LDA predicts that tetragonal MoTaW2 in No. 123 has an atomic volume of 16 Å^3/atom.
HSE06@PBE predicts that monoclinic ordered In0.5Ga1.5O3 in No. 8 has a calculated band gap of 3.2 eV. Experimentally, In0.5Ga1.5O3 (alloy, monoclinic beta-Ga2O3 type (dominant), C2/m) has a band gap of 4.55 eV (film).
PET-OMAD-S (machine-learned potential) predicts that monoclinic AsBi3SeTe5 in No. 8 has a GH of 19.85 GPa, a VRH-averaged elastic modulus E of 50.48 GPa, a VRH Poisson's ratio of 0.271, a polycrystalline P-wave velocity of 2.879 km/s, a transverse sound velocity vt of the polycrystalline aggregate of 1.613 km/s and a Debye temperature (elastic) of 170.4 K.
PBE predicts that tetragonal MnPd2Sb in No. 123 (non-spin-polarized) has a total energy relative to the ferromagnetically initialized calculation of 1227 meV per Mn atom.
PBEsol gives alpha-Sn in No. 227 an atomic volume of 35 Å^3/atom. In the lab, it shows a volume of 34.19 Å³/atom (diffraction).
PBEsol predicts that rhombohedral ordered AlP0.5Sb0.375As0.125 in No. 160 (-3% equibiaxial strain in (0001)) has a lattice strain Δd/d0 of the (0001) planes of 1.702 %.
MACE-MPA-0 (machine-learned potential) gives monoclinic ordered Mo0.375W0.625N in No. 12 (-1.2% axial strain in the [001] direction) an atomic volume of 10 Å^3/atom.
PBE predicts that Hf2ZrGeO8 in Pmm2 has a reciprocal of the direction-averaged inverse hole effective mass of 1.399 m0.
HSEsol gives monoclinic O5TaV in No. 11 (-1% axial strain in the [100] direction) (remark: doubtful: the cell's symmetry or starting geometry may have kept it from a lower structure) a calculated band gap of 2.9 eV.
PBEsol predicts that a nanosheet of AsGeSe (remark: without LO-TO splitting) has a maximum zone-center phonon frequency (no LO-TO splitting) of 325 1/cm.
PBE gives Li2SbOF5 in P31 (-0.8% biaxial strain in the (0001) plane) a lattice parameter a of 5.051 Å, a c-axis length of 13.91 Å, a theoretical density of 3.998 g cm⁻³, an average nearest-neighbor distance of 1.933 Å, a minimum first-shell coordination distance d_min of O of 1.852 Å and a longest O–neighbour distance in the first coordination sphere of 1.903 Å.
PBE predicts that Pb4SeSTe2 in P2/m (remark: without LO-TO splitting) has a maximum zone-center phonon frequency (no LO-TO splitting) of 149 1/cm.
r²SCAN predicts that β-NaFeO2-type MgN2Si (remark: doubtful: it includes the strain energy of another functional's geometry) has a ΔHf of -1.4 eV per atom.
HSE06@PBE predicts that rhombohedral BeF6Pd in No. 148 (-2.4% equibiaxial strain in (0001)) has a calculated direct gap Eg,dir of 3.706 eV.
SCAN gives orthorhombic AgW2 in No. 69 (+1.5% strain along [100], no Poisson relaxation) a DOS within ~0.2 eV of EF of 0.684 states/eV per atom and an average band velocity magnitude at EF of 5.385 10⁵ m/s.
PBEsol predicts that KNbSe3 in R3m has a theoretical density of 4.621 g cm⁻³, an average nearest-neighbor distance of 2.629 Å, a lattice parameter a of 7.150 Å, a c-axis length of 8.983 Å and a mean Se-site bond distance (CN = 2) of 2.587 Å.
PBEsol gives tetragonal Br6Cs2InP in No. 123 (remark: doubtful) a DOS within ~0.2 eV of EF of 0.136 states/eV per atom.
PBEsol gives wurtzite OZn in No. 186 a GH of 40.70 GPa, a VRH-averaged elastic modulus E of 111.7 GPa, a c11 of 204.6 GPa, a c12 of 124.3 GPa and a c13 of 110.3 GPa. Experimentally, it has a shear modulus of 45 GPa (wurtzite), a Young's modulus of 123.5 GPa (polycrystal, 298 K), a C11 of 207 GPa (wurtzite, 298 K), a C12 of 121 GPa (wurtzite) and a C13 of 105.1 GPa (single crystal).
PBEsol gives Si2GeSn in P-6m2 (-1.2% biaxial strain in the (0001) plane) a lattice parameter a of 4.004 Å, a c-axis length of 13.53 Å, a theoretical density of 4.377 g cm⁻³, an average nearest-neighbor distance of 2.443 Å, a minimum first-shell coordination distance d_min of Si of 2.379 Å and a longest Si–neighbour distance in the first coordination sphere of 2.586 Å.
PBE predicts that NaEuCd2 in P4/mmm (remark: doubtful) has an average band velocity magnitude at EF of 3.372 10⁵ m/s.
PBE predicts that orthorhombic Co2Fe2YZr in No. 44 has a net spin moment of 0.8 μB per atom.
PBE+D3(BJ) gives rhombohedral BiGaSe2Te in No. 160 an atomic volume of 27 Å^3/atom.
PET-MAD-S 1.6 (machine-learned potential) gives a nanosheet of Sb2Te3 (under an in-plane biaxial strain of -1%) a strain energy per atom of 1.303 meV/atom and a mean in-plane stress (σxx + σyy)/2 (negative in compression) of -0.673 N/m.
PBEsol predicts that monoclinic Au2In2O3S3 in No. 5 has a me* of 0.57 m0.
PBEsol gives vacancy-ordered double perovskite Cl6Cs2Pt a lattice parameter a of 10.20 Å, a theoretical density of 4.221 g cm⁻³, an average nearest-neighbor distance of 2.609 Å, a minimum first-shell coordination distance d_min of Pt of 2.323 Å and a longest Pt–neighbour distance in the first coordination sphere of 2.323 Å. In experiments on it, a = 10.19 Å (cubic, powder X-ray diffraction) and the density is 4.197 g/cm³.
PBE predicts that τ-boride B6Nb2Ni21 has a calculated band gap on the k-point mesh, which may exceed the true gap (0 if below 0.1 eV) of 0.00 eV.
PET-OMat-S (machine-learned potential) predicts that trigonal ordered Ga0.625In0.375N in No. 156 has a softest optical mode frequency at q = 0 (negative if unstable) of 45.50 1/cm.
PBE+U predicts that orthorhombic NaO4ScV in No. 26 has an atomic volume of 11 Å^3/atom.
SevenNet-0 (machine-learned potential) predicts that Ni2SSe in P3m1 has a GH of 10.21 GPa, a VRH-averaged elastic modulus E of 29.36 GPa, a c11 of 86.45 GPa, a c12 of 73.05 GPa, a c13 of 66.02 GPa and a c33 of 139.3 GPa.
SevenNet-l3i5 (machine-learned potential) gives orthorhombic O4TaY in No. 65 a GH of 72.32 GPa, a VRH-averaged elastic modulus E of 190.3 GPa, a VRH Poisson's ratio of 0.315, a polycrystalline P-wave velocity of 6.297 km/s, a transverse sound velocity vt of the polycrystalline aggregate of 3.270 km/s and a Debye temperature (elastic) of 455.8 K. Experimentally, O4TaY (P2/c) has a Young's modulus of 182 GPa (film, nanoindentation).
PBE gives Pb6SnTe7 in R-3 a calculated band gap of 0.5 eV.
PBE0 gives tetragonal ordered BaZr0.5Ti0.5O3 in No. 123 a calculated band gap of 4.0 eV. Experiment gives BaZr0.5Ti0.5O3 (alloy, Pm-3m) a band gap of 3.3 eV (diffuse reflectance).